Calculated properties

compound	space group	case	experimental value	theory	result
Eu₃PbN	Pm3̄m, No. 221	-	-	r2SCAN+rVV10	volume 25.2 A^3/atom
CaLa₂S₄	I4̄2d, No. 122	-	-	r2SCAN meta-GGA	bulk modulus B0 67 GPa
Ti₂ZnO	P6₃/mmc, No. 194	-	-	DFT (PBE)	net magnetization 0.00 Bohr magnetons per atom
(S₃Br₃)(AsF₆)	P1, No. 1	-	-	r2SCAN+D4	volumetric mass density 3.22 g/cm³; E_hull (compound itself excluded from the hull) 12 meV/atom
Y₂Ni₂BeGe₂	I4/mmm, No. 139	-	-	r2SCAN+rVV10	volumetric mass density 6.38 g/cm³; E_hull (compound itself excluded from the hull) 305 meV/atom; cohesive energy (E_coh) 4.84 eV per atom; D(EF) 0.36 per eV per atom
Mn₄NCl₅	R3, No. 146	-	-	r2SCAN+U+rVV10	calculated lowest direct bandgap 2.84 eV
Eu₂OIF	Cmme, No. 67	-	-	r2SCAN+rVV10	maximum local magnetic moment 6.61 μB; μ0M 1.45 T; absolute DOS spin polarization at EF 100 %; min(E_non-FM) − EFM 6 meV per magnetic atom
SnTa2WS6	P6322	-	-	HSE06 hybrid DFT	calculated lowest direct bandgap 1.04 eV
CrMoO3	R3c	-	-	r2SCAN+U	energy lowering from the most stable collinear to a non-collinear spin structure 0.0 meV per magnetic atom; noncollinear stabilization energy with the crystal structure held fixed 0.0 meV per magnetic atom; energy gain of noncoplanar order over the lowest coplanar or collinear state 0.0 meV per magnetic atom; energy gain of the lowest magnetic state found (collinear or noncollinear) over the trial's own order 0.0 meV per magnetic atom; net magnetisation per magnetic atom with non-collinear spins allowed 0.00 μB; magnetisation with non-collinear order allowed 0.00 T
Pd₃O₄	Pm3̄n, No. 223	-	-	DFT (PBE)	volume 12.7 A^3/atom
V₂Ir₇	Cmmm, No. 65	-	-	DFT (PBE)	formation energy per atom -0.43 eV per atom
CsCdAlTe3	P1	-	-	r2SCAN meta-GGA	net magnetization 0.00 Bohr magnetons per atom
CeSi₂	I4₁/amd, No. 141	-	-	DFT (PBE)	modulus of elasticity in shear 46 GPa; modulus of elasticity in tension 119 GPa
lautite (CuAsS)	Pnma, No. 62	-	volume 19.37 Å³/atom (diffraction)	DFT (PBE)	volume 19.9 A^3/atom
CaCo2SbO6	R3	-	-	r2SCAN meta-GGA	formation energy per atom -1.77 eV per atom
MnAuF5	P-1	-	-	r2SCAN+U	volume 14.7 A^3/atom
Sc₄AlAs	I422, No. 97	-	-	r2SCAN meta-GGA	net magnetization 0.00 Bohr magnetons per atom
U₄BeSi₃	Pmm2, No. 25	-	-	r2SCAN meta-GGA	calculated electronic band gap 0.00 eV
Li₂C₆Te	P3̄m1, No. 164	-	-	r2SCAN+rVV10	net magnetization 0.00 Bohr magnetons per atom
Ti2Ru4ZnAl	P4/mmm	-	-	r2SCAN meta-GGA	volume 13.9 A^3/atom
mariinskite (BeCr₂O₄)	-	-	-	r2SCAN+U	bulk modulus B0 222 GPa
NbO	Pm3̄m, No. 221	-	formation enthalpy -405.8 kJ/mol, or -2.103 eV/atom (298 K)	r2SCAN meta-GGA	formation energy per atom -2.22 eV per atom
LiNO₃	R3̄c, No. 167	-	density 2.38 g/cm³ (298 K)	HSE06 hybrid DFT	calculated lowest direct bandgap 5.68 eV; volumetric mass density 2.36 g/cm³; E_hull (compound itself excluded from the hull) -219 meV/atom
Si2(CN2)N2	Pc	no spin	-	r2SCAN meta-GGA	bulk modulus B0 85 GPa